Simulation summary

When CePtSi<sub>2</sub> (space group Cmcm, #63) is calculated with r2SCAN, the Ce-5d N(E<sub>F</sub>) per eV per Ce atom is 0.49, the Ce-4f N(E<sub>F</sub>) per eV per Ce atom is 1.49, the Pt-5d N(E<sub>F</sub>) per eV per Pt atom is 0.15 and the Si-3p N(E<sub>F</sub>) per eV per Si atom is 0.19.

We ran r2SCAN+U on BaTbMn<sub>2</sub>O<sub>6</sub> (space group Cmmm, #65) and found that its local magnetic moment on Mn excluding 4f moments is 3.11 Bohr magnetons.

We ran r2SCAN+rVV10 on C<sub>18</sub>H<sub>28</sub>N<sub>2</sub>O<sub>9</sub> (space group C2, #5) and found that its density of states effective mass for electrons is 7.7 m0, its effective DOS N<sub>c</sub> (T = 300 K) is 5.4e+20 per cm³, its energy separation between the two lowest conduction bands is 0.14 eV, its hole effective mass m<sub>p</sub>* is 8.1 m0, its hole density-of-states effective mass is 5.7 m0 and its effective density of states in the valence band at room temperature is 3.4e+20 per cm³.

When Sr2CoIrSi2 (space group P-4m2) is calculated with r2SCAN+rVV10 (remark: metallic, and in good metals electrons carry most of the heat), the B/G is 1.27, the longitudinal wave velocity is 3.93 km s⁻¹, the transverse wave speed c<sub>T</sub> is 2.43 km s⁻¹, the Debye sound velocity v<sub>D</sub> is 2.68 km s⁻¹, the Debye temperature (Θ<sub>D</sub>) is 279 K and the lower limit of lattice thermal conductivity is 0.60 W/(m K).

When Ag<sub>2</sub>Al<sub>2</sub>Te<sub>3</sub>S (space group C2, #5) is calculated with r2SCAN+rVV10, the band-gap shift per unit pressure is 55.2 meV/GPa, the computed dE_g/d ln V is -2.80 eV, the computed rate of change of the minimum vertical gap with the natural logarithm of volume is -2.80 eV and the hydrostatic bulk modulus is 50.8 GPa.

Experiment gives SrMg2 (P63/mmc) a volume of 31.40 Å³/atom (diffraction). We ran r2SCAN on SrMg<sub>2</sub> (space group Fd-3m, #227) and found that its volume is 31 Å^3/atom.

When Sr2NiRuIn4 (space group Amm2) is calculated with r2SCAN, the CIELAB lightness L* is 75, the a* value is 7, the b* (CIELAB color) is 3 and the C* is 8.

When Ba4La3YTe8 (space group R-3m) is calculated with r2SCAN+rVV10, the nearest-neighbour bond length d(Y–Te) is 3.16 Å, the nearest-neighbour bond length d(La–Te) is 3.25 Å and the nearest-neighbour bond length d(Ba–Te) is 3.42 Å.

When Ac<sub>2</sub>NiRhO<sub>6</sub> (space group P2<sub>1</sub>/c, #14) is calculated with r2SCAN+U, the electron effective mass m* is 15.00 m0.

When RaCrF<sub>4</sub> (space group I4/mcm, #140) is calculated with r2SCAN+U, the volume is 18 Å^3/atom.

When InZrF<sub>5</sub> (space group P2<sub>1</sub>/c, #14) is calculated with r2SCAN, the ΔE<sub>hull</sub> is 6 meV atom⁻¹, the cohesive energy of the solid is 5.21 eV atom⁻¹ and the mass density is 4.71 g cm⁻³.

When Y3Mg2Zr2 (space group Cmmm) is calculated with r2SCAN, the Y-4d N(E<sub>F</sub>) per eV per Y atom is 0.85 and the Zr-4d N(E<sub>F</sub>) per eV per Zr atom is 0.80.

We ran r2SCAN on Ho2CrO6 (space group C2/c) and found that its density of states effective mass for electrons is 5.9 m0, its effective DOS N<sub>c</sub> (T = 300 K) is 3.6e+20 per cm³, its energy separation between the two lowest conduction bands is 0.04 eV, its hole effective mass m<sub>p</sub>* is 2.9 m0, its hole density-of-states effective mass is 7.5 m0 and its effective density of states in the valence band at room temperature is 5.2e+20 per cm³.

We ran r2SCAN on Ti3RhAl2N (space group Fd-3m) and found that its interband contribution to ε<sub>2</sub> at 3 eV is 12 and its interband contribution to ε<sub>2</sub> at 5 eV is 10.

We ran r2SCAN+U on Li<sub>4</sub>MgCo<sub>3</sub>O<sub>8</sub> (space group C2/m, #12) and found that its mean Bader atomic volume of lithium is 2.8 Å³, its mean Bader atomic volume of magnesium is 4.1 Å³, its mean Bader atomic volume of cobalt is 7.0 Å³ and its mean Bader atomic volume of oxygen is 11.8 Å³.

When Ni<sub>3</sub>Rh<sub>2</sub>Te<sub>8</sub> (space group C2/m, #12) is calculated with r2SCAN, the nearest-neighbour bond length d(Ni–Te) is 2.58 Å and the nearest-neighbour bond length d(Rh–Te) is 2.60 Å.